How well do first-principles methods describe gray As (R-3m)?

Density
- measured: 5.73 g/cm³ (grey, trigonal, 298 K)
- measured: 5.7 g/cm³ (trigonal, native mineral)
- measured: 5.727 g/cm³ (grey, 298 K)
- measured: 5780 kg/m³, or 5.78 g/cm³ (rhombohedral)
- calculated, r2SCAN+D4: 5.64 g/cm³
- calculated, DFT-PBE: 5.505 g/cm³
- calculated, optB86b-vdW: 5.68 g/cm³
- calculated, r2SCAN+rVV10: 5.67 g/cm³
- calculated, r2SCAN+D3(BJ): 5.753 g/cm³
- calculated, rev-vdW-DF2: 5.6 g/cm³
- calculated, PBE+D3(BJ): 5.953 g/cm³
- calculated, DFT-PBEsol: 5.957 g/cm³
- calculated, DFT (LDA): 6.09 g/cm³

C33
- measured: 59.1 GPa (α-As)
- measured: 58.7 GPa (single crystal, ultrasonic pulse echo)
- measured: 59.11 GPa (295 K, quoted from Pace et al.)
- calculated, vdW-DF-cx: 54 GPa
- calculated, r2SCAN+D3(BJ): 29.94 GPa
- calculated, DFT-PBEsol: 57.56 GPa
- calculated, PET-OMAD-S+D3(BJ) (machine-learned potential): 96.59 GPa
- calculated, MS2: 42.9 GPa
- calculated, OFR2: 45.4 GPa
- calculated, PET-OMAD-S (machine-learned potential): 58.82 GPa
- calculated, PBE+D3(BJ): 64.27 GPa
- calculated, AM05: 51.1 GPa
- calculated, HSE06+D3: 68.3 GPa
- calculated, DFT (LDA): 71.28 GPa
- calculated, vdW-DF3-opt2: 41.8 GPa
- calculated, SCAN: 20.8 GPa
- calculated, DFT-PBE: 25.57 GPa

C66
- measured: 50 GPa (single crystal, ultrasonic pulse echo)
- calculated, rev-vdW-DF2: 44 GPa
- calculated, optB88-vdW: 39 GPa
- calculated, PBE+D3: 54.1 GPa
- calculated, DFT-PBEsol: 52.7 GPa
- calculated, revPBE+D3: 63.2 GPa
- calculated, r2SCAN+D3: 46.8 GPa
- calculated, r2SCAN+D4: 44.3 GPa
- calculated, rVV10: 36.9 GPa
- calculated, AM05: 51.3 GPa
- calculated, r2SCAN+rVV10: 45.3 GPa
- calculated, MS2: 50.8 GPa
- calculated, DFT-PBE: 39.6 GPa
- calculated, OFR2: 50.1 GPa
- calculated, DFT (LDA): 55.8 GPa

Cohesive energy
- measured: 3 eV per atom (sublimation energy)
- measured: 301.8 kJ/mol, or 3.128 eV per atom (enthalpy of atomisation)
- measured: 285.3 kJ/mol, or 2.957 eV per atom (0 K)
- calculated, r2SCAN+rVV10: 3.06 eV/atom
- calculated, DFT-PBE: 2.97 eV/atom

Lattice constant a
- measured: 3.76 Å (α (metallic, rhombohedral), 299 K)
- measured: 3.763 Å (A7, 293 K)
- measured: 3.78 Å (A7)
- measured: 3.762 Å (diffraction)
- calculated, optB86b-vdW: 3.799 Å
- calculated, HSE06+D3: 3.728 Å
- calculated, SCAN: 3.766 Å
- calculated, r2SCAN+D3: 3.754 Å
- calculated, DFT (LDA): 3.759 Å
- calculated, DFT-PBEsol: 3.786 Å
- calculated, optB88-vdW: 3.806 Å
- calculated, rVV10: 3.842 Å
- calculated, MS2: 3.759 Å
- calculated, r2SCAN+D3(BJ): 3.757 Å
- calculated, r2SCAN+D4: 3.751 Å
- calculated, revTPSS: 3.775 Å
- calculated, DFT-PBE: 3.815 Å
- calculated, vdW-DF-cx: 3.787 Å

C13
- measured: 64.3 GPa (trigonal, single crystal, 298 K)
- calculated, rVV10: 30 GPa
- calculated, rev-vdW-DF2: 28.7 GPa
- calculated, MS2: 28.2 GPa
- calculated, HSE06+D3: 32.4 GPa
- calculated, optB88-vdW: 28.9 GPa
- calculated, PBE+D3: 29.6 GPa
- calculated, r2SCAN+D3: 30.6 GPa
- calculated, optB86b-vdW: 29.5 GPa
- calculated, DFT-PBE: 25.79 GPa
- calculated, vdW-DF3-opt2: 29.1 GPa
- calculated, SCAN: 28.3 GPa
- calculated, PET-OMat-S (machine-learned potential): 30.85 GPa
- calculated, DFT (LDA): 34.8 GPa
- calculated, DFT-PBEsol: 30.6 GPa